Calculated properties

Q: What does r²SCAN+rVV10 give for trigonal GaBaSb (P3m1, no. 156)?
A: The average atomic basin volume of barium from Bader analysis is 28.9 Å3, the average atomic basin volume of gallium from Bader analysis is 25.4 Å3 and the average atomic basin volume of antimony from Bader analysis is 41.1 Å3.

Q: What does r²SCAN give for monoclinic Al2La4O9 (P21/c, no. 14)?
A: The La 5d PDOS per atom integrated over occupied states is 1.1, the occupied La 5d band centre relative to the VBM is -1.75 eV, the La 4f PDOS per atom integrated over occupied states is 0.2, the occupied La 4f band centre relative to the VBM is -0.81 eV, the Al 3p PDOS per atom integrated over occupied states is 0.7 and the occupied Al 3p band centre relative to the VBM is -2.48 eV.

Q: What does r²SCAN+rVV10 give for La2SnSe (Cmcm)?
A: The ε″ (interband, 3 eV) is 7.2 and the ε″ (interband, 5 eV) is 8.4.

Task: estimate the r²SCAN shifted to the HSE06 gap result for Na2Pa2O5Cl2 (I4/mmm).
Answer: no(589 nm) 1.85 and refractive index n in the crystallographic c direction at λ = 589 nm 1.83

Task: estimate the r²SCAN result for Zr5Sb3P (P63/mcm).
Answer: average atomic basin volume of zirconium from Bader analysis 16.0 Å3, average atomic basin volume of antimony from Bader analysis 29.6 Å3 and average atomic basin volume of phosphorus from Bader analysis 20.5 Å3

Task: estimate the r²SCAN+U result for orthorhombic ZnMnO5As (Pnma, no. 62).
Answer: electric field gradient Vzz at Zn -9.33 ×10²¹ V/m², (Vxx − Vyy)/Vzz at the Zn site 0.80, absolute value of eQV_zz/h at the zinc nucleus 27.5 MHz, highest Zn NQR frequency 7.53 MHz, electric field gradient Vzz at Mn -1.72 ×10²¹ V/m² and (Vxx − Vyy)/Vzz at the Mn site 1

Task: estimate the HSE06 result for cubic CdPbRb2Br6 (Fm-3m, no. 225).
Answer: calculated bandgap energy 2.61 eV

Task: estimate the r²SCAN result for Ce2Zn5Pb (Cmcm).
Answer: cell volume per atom 21.3 Å3/atom
Measurements on it find a volume of 21.64 Å³/atom (200 K, diffraction).